{"compound": "K3SbSe4", "space_group": "#161", "method": "r2SCAN's bands fitted to HSE06's (with spin-orbit coupling)", "energy gap Eg of the band structure used, at the HSE06+SOC level [eV]": 2.33}
{"compound": "stannite Cu2ZnGeS4", "space_group": "I-42m", "method": "r2SCAN+rVV10", "lattice thermal conductivity κa at room temperature from r2SCAN BTE calculations [W/(m·K)]": 10.74, "κL along b at room temperature (r2SCAN, phonon BTE) [W/(m·K)]": 10.74, "c-axis phonon thermal conductivity κph at room temperature (Boltzmann transport equation, r²SCAN meta-GGA) [W/(m·K)]": 9.29, "Λ50 at room temperature (phonon BTE, r2SCAN) [nm]": 166.0, "direction-averaged phonon thermal conductivity of the isotopically pure crystal at room temperature from the Boltzmann transport equation with r2SCAN [W/(m·K)]": 10.40, "four-phonon contribution to the total scattering rate of heat-carrying phonons at room temperature (BTE, r2SCAN) [%]": 15.4}
{"compound": "TlSn2Se3(112) slab", "space_group": "#71", "method": "r2SCAN+rVV10", "surface energy σ [J m-2]": 0.32}
{"compound": "ZrReGe", "space_group": "P-62m", "method": "r2SCAN", "volume [Å^3/atom]": 16.7}
{"compound": "CuHg2GaSe4", "space_group": "#121", "system": "temperature: 300, mass of: Hg, mass: 65.4", "method": "Boltzmann equation in r2SCAN+rVV10, with Hg's mass set to 65.4", "remark": "without scattering by electrons", "r2SCAN Boltzmann-transport lattice thermal conductivity κ_lat at room temperature, averaged over x, y and z, with the mass of one element artificially changed [W/(m·K)]": 1.24, "largest principal value of the r2SCAN BTE lattice thermal conductivity tensor at room temperature with the mass of one element artificially altered [W/(m·K)]": 1.34, "minimum over directions of the lattice thermal conductivity κl at room temperature from r2SCAN Boltzmann transport with mass substitution on one element [W/(m·K)]": 1.05, "lattice thermal conductivity anisotropy κ_max/κ_min at room temperature with one element's mass changed (BTE, r2SCAN)": 1.28, "isotopically pure average lattice thermal conductivity at room temperature (r2SCAN, BTE, one element's mass changed) [W/(m·K)]": 1.25, "lattice thermal conductivity along the a axis at room temperature from the Boltzmann transport equation in r2SCAN with the atomic mass of one element changed [W/(m·K)]": 1.34}
{"compound": "Cu3Au-type ScPt3", "method": "revTPSS", "E_f [eV/atom]": -1.04, "experimental value": "formation enthalpy -380 kJ/mol, or -0.98 eV/atom"}
{"compound": "karrooite (MgTi2O5)", "method": "r2SCAN+rVV10", "bulk modulus B [GPa]": 181, "experimental value": "bulk modulus 167 GPa (single crystal, high-pressure single-crystal X-ray diffraction to 8 GPa)"}
{"compound": "Tc3Co4Si", "space_group": "#139", "method": "r2SCAN", "volume [Å^3/atom]": 12.2}
{"compound": "AgZn2GaSe4", "space_group": "#121", "method": "phonons at Γ and the response to a field (r2SCAN)", "low-frequency dielectric constant used as input to AMSET": 10.0, "effective polar-mode energy Epo [meV]": 29}
{"compound": "Mn3OF5", "space_group": "#12", "method": "r2SCAN", "remark": "without scattering by spins", "lattice thermal conductivity κa at room temperature from r2SCAN BTE calculations [W/(m·K)]": 4.51, "κL along b at room temperature (r2SCAN, phonon BTE) [W/(m·K)]": 3.87, "c-axis phonon thermal conductivity κph at room temperature (Boltzmann transport equation, r²SCAN meta-GGA) [W/(m·K)]": 3.87, "direction-averaged phonon thermal conductivity of the isotopically pure crystal at room temperature from the Boltzmann transport equation with r2SCAN [W/(m·K)]": 4.23, "max. principal κL (300 K, BTE, r2SCAN) [W/(m·K)]": 5.09}
{"compound": "CuAu-ordered InAlAs2", "space_group": "P-4m2", "method": "HSE06", "E_f [eV/atom]": -0.47}
{"compound": "Pb(OH)Br", "space_group": "#12", "method": "an optimally tuned hybrid (PBE-based)", "tuned SR EXX fraction [%]": 38.2, "spread Ω of the Wannier function used in the optimal tuning [Å²]": 2.39}